Q: What does PBEsol give for Si substituting for Ga in GaAlN2 (space group Pmn21) (1 in 8) (remark: doubtful)?
A: The substitution energy is 0.59 eV.

Q: What does PBEsol give for diamond cubic Si (space group Fd-3m)?
A: The volume is 20.1 Å³/atom.
As measured, Si (Fd-3m) has a volume of 20.02 Å³/atom (diffraction).

Q: What does r2SCAN give for a neutral indium vacancy (VIn) in Y$_{2}$Tl$_{5}$In (space group I4/mmm) (pure-element reservoirs, 32-atom supercell)?
A: The formation energy is 0.72 eV.

Q: What does AM05 give for Ni$_{5}$Pd$_{3}$Ag$_{2}$Cu$_{2}$In$_{4}$ (space group Cm) (remark: doubtful: it includes the strain energy of another functional's geometry)?
A: The energy of mixing from Ni4AgCuIn2 and Pd4AgCuIn2 in the Pm structure is 12.01 meV/atom.

Q: What does HSEsol give for gallium phosphide?
A: The calculated band gap is 2.26 eV.
Experiment gives it a band gap of 2.25 eV (zincblende, 300 K).

Task: estimate the PBEsol result for the scheelite-type lead tungstate(001) surface (space group I4$_{1}$/a) (9.0 Å slab).
Answer: electron affinity 3.94 eV

Q: What does r2SCAN+rVV10 give for a neutral C vacancy in Ge7C (space group C2/m) (32-atom cell, C-rich) (remark: doubtful: it includes the strain energy of another functional's geometry)?
A: The formation energy is -0.56 eV.

Task: estimate the PBE0 result for a neutral N vacancy (site 1 of 2) in β-Si3N4 (space group P63/m) (42-atom cell).
Answer: calculated widest gap near the Fermi level 3.193 eV, calculated gap between filled and empty levels 0.000 eV, net spin moment of the cell 1 μB and largest spin moment on one atom 0.111 μB
When undoped Si3N4 (amorphous) is measured, the band gap is 5.0 eV (approximate value).

Q: What does RPBE give for the aluminum antimonide(110) surface (8.7 Å slab)?
A: The electron affinity is 4.14 eV.
Experiment gives it an electron affinity of 3.65 eV (single crystal, (110) face, photoelectric threshold minus gap).

Task: estimate the LDA result for a (100) film of NbMo5 (about 8 Å thick ({111} on the underlying cubic axes)).
Answer: calculated band gap 0.00 eV

Q: What does SCAN give for a neutral nickel vacancy (VNi) in CoNi$_{3}$Si$_{8}$ (space group Pm$\bar{3}$m) (pure-element reservoirs, 24-atom supercell) (remark: doubtful: it includes the strain energy of another functional's geometry)?
A: The formation energy is 2.99 eV.

Task: estimate the rev-vdW-DF2 result for 3R-niobium disulfide.
Answer: density of states within about 0.2 eV of the Fermi level 0.900 states/eV per atom and mean Fermi velocity 2.331 10⁵ m/s

Task: estimate the PBEsol result for niobium-site bismuth (Bi_{Nb}) in HfNbO4 (hafnium niobium oxide) (space group P-4m2, no. 115) (1 in 4).
Answer: substitution energy 1.47 eV

Task: estimate the PBEsol result for the Zn$_{2}$STe(11$\bar{2}$0) surface (space group R3m) (8.1 Å slab).
Answer: surface energy 0.26 J/m2

Task: estimate the PBE0@PBE result for MgCd$_{2}$Te$_{2}$S (space group Imm2).
Answer: calculated band gap 2.40 eV

Task: estimate the PBEsol result for the fluorite-type lutetium dihydride(110) surface (5.3 Å slab).
Answer: work function 2.36 eV

Task: estimate the PBE result for the TiWNi$_{4}$(100) surface (space group C2/m) (7.8 Å slab).
Answer: mean distance to the nearest neighbour 2.532 Å, distance between the film's outermost nuclei 6.455 Å and shortest distance between two atoms 2.512 Å

Q: What does SevenNet-l3i5 (machine-learned potential) give for the (11-20) surface of ZnGeN2 (space group P3m1) (7.9 Å film)?
A: The surface energy is 1.05 J/m2.

Q: What does PBE give for the (100) surface of HgLiTe (space group Pnma) (7.8 Å film)?
A: The electron affinity is 3.53 eV.

Task: estimate the PBE result for a neutral oxygen vacancy (VO) (next to 2 Hf and 1 Ir) in HfRu$_{2}$IrO$_{8}$ (space group Pmmm) (pure-element reservoirs, 24-atom supercell).
Answer: formation energy 4.12 eV

Q: What does PBE give for the hexagonal zinc telluride(11$\bar{2}$0) surface (space group P6$_{3}$mc) (8.7 Å slab)?
A: The mean distance to the nearest neighbour is 2.614 Å, the distance between the film's outermost nuclei is 6.897 Å and the shortest distance between two atoms is 2.592 Å.

Task: estimate the PBEsol result for a neutral nitrogen vacancy (VN) (next to 2 Al, 2 In and 2 Sc) in Sc$_{2}$InAl$_{3}$N$_{6}$ (space group Cm) (36 atoms per supercell).
Answer: calculated widest gap near the Fermi level 1.103 eV and calculated gap between filled and empty levels 0.000 eV

Q: What does rev-vdW-DF2 give for an isolated sheet of W$_{2}$S$_{3}$Se (space group Cm) (2L)?
A: The mean distance to the nearest neighbour is 2.435 Å, the height between the outermost atoms is 9.621 Å and the mean spacing of the layers is 6.311 Å.

Task: estimate the SevenNet-l3i5 (machine-learned potential) result for the (001) surface of Pt2Pd3 (space group Immm) (13.9 Å film).
Answer: surface energy 1.28 J/m2